{"compound": "CdZnO2", "space_group": "Pmc21", "system": "temperature: 300", "method": "DFT-r2SCAN", "lattice contribution to the c-axis thermal conductivity at 300 K from Boltzmann transport theory at the r2SCAN level [W/(m K)]": 11.63, "r2SCAN isotope effect P = (κ_pure − κ_nat)/κ_nat on the lattice thermal conductivity at 300 K [%]": 4.7}
{"compound": "Mn6TeO12", "space_group": "R-3", "system": "temperature: 300", "method": "DFT-HSE06", "remark": "without scattering by spins", "lattice thermal conductivity along the most conductive direction at 300 K from the Boltzmann transport equation with HSE06 [W/(m K)]": 4.95, "isotopically pure mean κ_L at 300 K (HSE06, BTE) [W/(m K)]": 4.18, "300 K lattice thermal conductivity (LTC) along a from the Peierls–Boltzmann equation using HSE06 [W/(m K)]": 4.95, "HSE06 phonon thermal conductivity in the b direction at 300 K from Boltzmann transport theory [W/(m K)]": 4.95, "lattice part of the thermal conductivity parallel to c at 300 K (Boltzmann transport theory, HSE06 hybrid DFT) [W/(m K)]": 2.61}
{"compound": "chalcopyrite GaAlAs2", "space_group": "I-42d", "method": "DFT-r2SCAN", "ρ_calc [g cm⁻³]": 4.48, "E_compound − E_competing phases [meV atom⁻¹]": 4, "cohesive energy (E_coh) [eV atom⁻¹]": 3.58}
{"compound": "La5Si3O13", "space_group": "P63/m", "method": "DFT-r2SCAN", "cell volume per atom [Å³/atom]": 14.2}
{"compound": "ZrSn2Se4", "space_group": "C2/m", "method": "phonons at Γ and the response to a field (r2SCAN+rVV10)", "relative permittivity ε_r (static, AMSET input)": 20.6, "effective PO phonon energy ħω_PO [meV]": 19}
{"compound": "Li4Pt", "space_group": "I4/m", "method": "DFT-r2SCAN", "total magnetic moment per atom [μB per atom]": 0.00}
{"compound": "AgScV2Te4", "space_group": "P21/m", "method": "DFT-r2SCAN", "cell volume per atom [Å³/atom]": 25.6}
{"compound": "Hf2AlC MAX phase", "method": "DFT-r2SCAN", "ρ_calc [g cm⁻³]": 9.94, "E_compound − E_competing phases [meV atom⁻¹]": 24, "cohesive energy (E_coh) [eV atom⁻¹]": 6.75, "density of states at the Fermi level [per eV per atom]": 0.27, "measured": "density = 9.94 g/cm³ (theoretical density from lattice parameters)"}
{"compound": "Bi4Te", "space_group": "P3m1", "method": "HSE06, intrinsic part, bands filled at 300 K", "spin Hall conductivity (HSE06) [ħ/e S/cm]": 771, "σ_SH (HSE06, spin ∥ spin current) [ħ/e S/cm]": 181}
{"compound": "Ba6Lu2Ti4O17", "space_group": "P63/mmc", "method": "r2SCAN+U", "formation energy per atom [eV atom⁻¹]": -3.47}
{"compound": "LiGa2AsSe2", "space_group": "I-4m2", "method": "a fit to the RPA's screening (on r2SCAN's bands)", "inverse screening length [Å⁻¹]": 1.18}
{"compound": "LaBi2", "space_group": "Cmce", "method": "DFT-r2SCAN", "r2SCAN logarithmically averaged phonon energy ħω_log [meV]": 7.1, "r2SCAN product λ⟨ω²⟩ of EPC constant and mean square phonon frequency [meV²]": 26}
{"compound": "MgCu2Si2", "space_group": "I4/mmm", "method": "DFT-PBEsol", "ρ_calc [g cm⁻³]": 4.67, "E_compound − E_competing phases [meV atom⁻¹]": 62, "density of states at the Fermi level [per eV per atom]": 0.32}
{"compound": "scheelite-type yttrium orthoarsenate", "space_group": "I41/a", "method": "DFT-r2SCAN", "BTE-calculated LTC along the a axis at 300 K using r2SCAN [W/(m K)]": 13.05, "κ_ph(300 K) parallel to b from the Peierls–Boltzmann equation at the r²SCAN level [W/(m K)]": 13.05, "lattice contribution to the c-axis thermal conductivity at 300 K from Boltzmann transport theory at the r2SCAN level [W/(m K)]": 8.86, "phonon mean free path at which the normalized cumulative κ_L reaches 0.5 (BTE with r2SCAN, T = 300 K) [nm]": 29.4, "lattice contribution to the thermal conductivity at 300 K (directional average, single isotope per element, r2SCAN + BTE) [W/(m K)]": 11.66, "τ_4ph⁻¹/τ_tot⁻¹ for heat-carrying modes (r2SCAN-BTE, T = 300 K) [%]": 2.6}
{"compound": "Zn3ZrTi2N6", "space_group": "P31m", "system": "gap: HSE06, wavelength: 589, thickness: 500", "method": "r2SCAN with independent particles and HSE06's gap", "variation of the optical absorption onset with polarisation [eV]": 0.32, "abs. coeff. (589 nm) [per μm]": 0.00, "theoretical maximum solar cell efficiency for a film 500 nm thick [%]": 4.8, "ε_∞ (IPA)": 8.27}
{"compound": "ScAsS", "space_group": "P21/m", "method": "DFT-r2SCAN", "ρ_calc [g cm⁻³]": 3.78, "cohesive energy (E_coh) [eV atom⁻¹]": 4.74, "density of states at the Fermi level [per eV per atom]": 0.062}
{"compound": "BeGeN2", "space_group": "Pna21", "method": "r2SCAN+rVV10", "total magnetic moment per atom [μB per atom]": 0.00}
{"compound": "AlB2-type manganese diboride", "space_group": "P6/mmm", "method": "r2SCAN, Reuss's bound at 300 K", "B_R (300 K, r2SCAN) [GPa]": 173.6, "measured": "bulk modulus = 169.9 GPa (powder, X-ray diffraction in a diamond anvil cell)"}
{"compound": "NaFe2PtO4", "space_group": "P-3m1", "method": "r2SCAN+U", "shear modulus [GPa]": 76, "Young's modulus of elasticity [GPa]": 196}
{"compound": "MgTi(BO3)2", "space_group": "R-3", "method": "r2SCAN+U", "theoretical direct band gap [eV]": 3.50}
{"compound": "TlYHgTe3", "space_group": "Cmcm", "method": "DFT-r2SCAN", "cell volume per atom [Å³/atom]": 33.5}
{"compound": "BaNi3P7", "space_group": "R3m", "method": "DFT-r2SCAN", "formation energy per atom [eV atom⁻¹]": -0.31}
{"compound": "Na2Cd3GeTe3Se3", "space_group": "P1", "method": "DFT-r2SCAN", "ρ_calc [g cm⁻³]": 4.96, "E_compound − E_competing phases [meV atom⁻¹]": 64, "cohesive energy (E_coh) [eV atom⁻¹]": 2.65}
{"compound": "Ge4Te3Se", "space_group": "P2/c", "method": "HSE06 with spin-orbit coupling where it matters, over all directions", "electron effective mass m* [m₀]": 0.13}
{"compound": "ScAsS3", "space_group": "Cmc21", "method": "rev-vdW-DF2", "formation energy per atom [eV atom⁻¹]": -1.06}
{"compound": "Te4O9", "space_group": "P-3", "method": "HSE06+D3", "cell volume per atom [Å³/atom]": 14.7, "measured": "Te4O9 (R-3): volume = 13.97 Å³/atom (diffraction)"}
{"compound": "Ti7N8", "space_group": "Fm-3m", "method": "DFT-r2SCAN", "K_0 [GPa]": 268}
{"compound": "NaRuO2(111)", "space_group": "C2/m", "method": "DFT-r2SCAN", "surface energy σ [J m-2]": 0.99}
{"compound": "PbThMo10Re2Se6S10", "space_group": "P-1", "method": "DFT-r2SCAN", "formation energy per atom [eV atom⁻¹]": -0.86}
{"compound": "PbV2O7", "space_group": "Pa-3", "method": "DFT-r2SCAN", "formation energy per atom [eV atom⁻¹]": -2.00}
{"compound": "In4Ta4O3(CN2)F16", "space_group": "P4mm", "system": "no spin", "method": "DFT-HSE06", "theoretical band gap E_g [eV]": 4.13}
{"compound": "Bi3PTe2Br2", "space_group": "R3m", "method": "rev-vdW-DF2", "cell volume per atom [Å³/atom]": 32.2}